KErS2 (R-3m): calculated and measured properties

Lattice constant c. Calculations give 21.51 Å with PBEsol. In the lab it is 21.866 Å (single crystal, single-crystal X-ray diffraction) and 21.77 Å (α-NaFeO2 type, X-ray diffraction).

Volume. Calculations give 24.85 Å³/atom with r2SCAN+rVV10 and 25.26 Å³/atom with r2SCAN. In the lab it is 25.17 Å³/atom (296 K, diffraction).

Lattice constant a. Calculations give 3.995 Å with PBEsol. In the lab it is 3.993 Å (α-NaFeO2 type, X-ray diffraction) and 3.994 Å (single crystal, single-crystal X-ray diffraction).